Calculated properties

With PBEsol, we obtain for NaNbO3 (space group R3m) (+2.4% biaxial strain in the (0001) plane) a strain energy of 11.20 meV atom⁻¹ and an average in-plane stress (tensile positive) of 6.215 GPa. With PBE+U, we obtain for trigonal AgPtFeF<sub>6</sub> (space group P-31c) a volume per atom of 14.2 Å^3/atom. With PBEsol, we obtain for tetragonal TaSbSe<sub>5</sub> (space group I4mm) (under 20 GPa) a DOS within ~0.2 eV of E<sub>F</sub> of 0.556 states/eV per atom. With PBEsol, we obtain for 2H-copper indium oxide (-3% (0001) biaxial strain) (remark: without LO-TO splitting) a highest optical phonon frequency at Γ of 720 1/cm. In experiments on unstrained CuInO2 (3-layer polytype, R-3m), the highest zone-centre phonon is 678 cm⁻¹ (powder, Raman). Calculations on Ti$_2$ZnCdO$_6$ (space group R3) (under biaxial strain of +0.5% in the (0001) plane) with PBEsol (remark: doubtful) yield a directionally averaged hole effective mass (harmonic mean) of 1.769 m_0. Calculations on a sheet of GeS (+1.5% biaxial strain in its plane) with HSE06@PBE yield an ionization potential (IP) of 5.08 eV. With MACE-MPA-0 (machine-learned potential), we obtain for orthorhombic Nb<sub>6</sub>AsP<sub>5</sub> (space group Imm2) (ε_[010] = +1.6%, uniaxial) a strain energy of 3.319 meV atom⁻¹ and a uniaxial stress σ (positive in tension) of 4.146 GPa. Calculations on Au2PbS3 (space group Cc) with PET-OMat-S (machine-learned potential) (remark: doubtful) yield a volume per atom of 35.4 Å^3/atom. With PET-OMAD-S (machine-learned potential), we obtain for monoclinic ScYN<sub>2</sub> (space group C2/m) a shear modulus (VRH average) of 134.0 GPa and an E<sub>Hill</sub> of 319.6 GPa. Calculations on tetragonal GdB<sub>5</sub>C (space group P4mm) with PBE yield a total magnetic moment per atom of 0.94 μ_B/atom. Calculations on tetragonal Fe<sub>2</sub>SbO<sub>5</sub> (space group I4<sub>1</sub>/amd) with PBEsol yield a largest atomic spin magnetic moment of 3.689 μ_B. Calculations on trigonal WReSe<sub>2</sub>Te<sub>2</sub> (space group P3m1) with r²SCAN+rVV10 yield a DOS within ~0.2 eV of E<sub>F</sub> of 0.502 states/eV per atom. Calculations on ScInN2 (space group Pmm2) with MACE-MPA-0 (machine-learned potential) yield a volume per atom of 12.2 Å^3/atom. Calculations on orthorhombic FeAsO<sub>4</sub> (iron(III) arsenate) (space group Cmcm) with PBEsol (remark: doubtful: the average over energy may be far from the value at the Fermi level itself, and can even change the other way) yield a DOS within ~0.4 eV of E<sub>F</sub> of 0.209 states/eV per atom and a spin polarization near the Fermi level of -4.90 %. Calculations on cubic Fe<sub>3</sub>Sn (space group Fm-3m) with PBEsol yield a crystal density of 9.161 g/cm3, an average nearest-neighbor distance ⟨d<sub>NN</sub>⟩ of 2.564 Å, a cell parameter a of 5.921 Å and an avg. NN distance at the Fe site (8 neighbors) of 2.564 Å. Calculations on monoclinic HfTiO<sub>4</sub> (hafnium titanate) (space group C2/m) (+4.5% (001) biaxial strain) with B3LYP+D3(BJ)-ATM yield a calculated E<sub>g</sub>^dir of 5.014 eV.